Computed values

SevenNet-0 (machine-learned potential) run on S5 Se3 Sn2 Ta2, ultrathin sheet finished: formation energy = -0.68 eV/atom
MACE-MPA-0 (machine-learned potential) run on 1T-PtSe2, ultrathin sheet, 1-layer-thick film (remark: doubtful: it includes the strain energy of another functional's geometry) finished: formation energy = -0.36 eV/atom
LDA run on Li1 Na2 Sn1 in P63/mmc (remark: doubtful: it includes the strain energy of another functional's geometry) finished: formation energy = -0.19 eV/atom
PBE run on In1 Te1 in C2/m (remark: doubtful: it includes the strain energy of another functional's geometry) finished: formation energy = -0.28 eV/atom [observed: In1 Te1 (I4/mcm): formation enthalpy -71.2 kJ/mol (298.15 K, direct synthesis in a calorimetric bomb)]
PET-MAD-S 1.6 (machine-learned potential) run on Ga1 P1 Ru2 in P21 finished: formation energy = -0.49 eV/atom
PET-OMAD-S (machine-learned potential) run on In1 Mo3 Te3 in P63/m finished: formation energy = -0.21 eV/atom
SCAN run on wurtzite SiGe in P63mc (remark: doubtful: it includes the strain energy of another functional's geometry) finished: formation energy = 0.05 eV/atom
rev-vdW-DF2 run on CoNiBr4 in C2/m finished: formation energy = -0.54 eV/atom
PET-OMat-S (machine-learned potential) run on Ge1 Sb2 Te4 in R3m, ultrathin sheet, 1-layer-thick film (remark: doubtful: it includes the strain energy of another functional's geometry) finished: formation energy = -0.10 eV/atom
PBE+D3(BJ) run on Pt1 Se2 Te2 Ti1 in P3m1 finished: formation energy = -0.60 eV/atom
MACE-MPA-0 (machine-learned potential) run on Mn1 P1 Se3 in C2/m (remark: doubtful: it includes the strain energy of another functional's geometry) finished: formation energy = -0.27 eV/atom
PET-OMat-S (machine-learned potential) run on τ-Ni23B6 finished: formation energy = -0.19 eV/atom
r2SCAN run on In1 N2 Sc1 in R-3m finished: formation energy = -1.03 eV/atom
SCAN run on Ge1 Si11 in P-4m2 finished: formation energy = 0.01 eV/atom
PBE run on theta-Al2O3 finished: formation energy = -2.97 eV/atom [observed: Al2O3 (corundum, R-3c): formation enthalpy -1675.7 kJ/mol (single crystal, 298.15 K, combustion calorimetry)]
LDA run on Ge1 Ta2 Te1 in Imm2 (remark: doubtful: it includes the strain energy of another functional's geometry) finished: formation energy = -0.16 eV/atom
PBE run on Au1 Ni2 Sn1 in Fm-3m (remark: doubtful: it includes the strain energy of another functional's geometry) finished: formation energy = -0.01 eV/atom
r²SCAN+rVV10 run on CdI2 in R3m, sheet, 1 layer (remark: doubtful: it includes the strain energy of another functional's geometry) finished: formation energy = -0.90 eV/atom
PET-OMAD-S (machine-learned potential) run on Al1 Li1 Se2 in I-42d finished: formation energy = -1.05 eV/atom
PBE run on Li7AgAuN3 in R3m finished: formation energy = -0.30 eV/atom
rSCAN run on CsGaS2-mC16 (remark: doubtful: it includes the strain energy of another functional's geometry) finished: formation energy = -1.24 eV/atom
PBEsol run on Nb1 O8 V1 Zr2 in I-4 finished: formation energy = -2.97 eV/atom
r²SCAN+SOC run on Br1 Y1 in P-3m1 (remark: doubtful: it includes the strain energy of another functional's geometry) finished: formation energy = -1.44 eV/atom
SevenNet-0 (machine-learned potential) run on Cl3 Hf1 I3 Rb2 in Fmm2 finished: formation energy = -1.72 eV/atom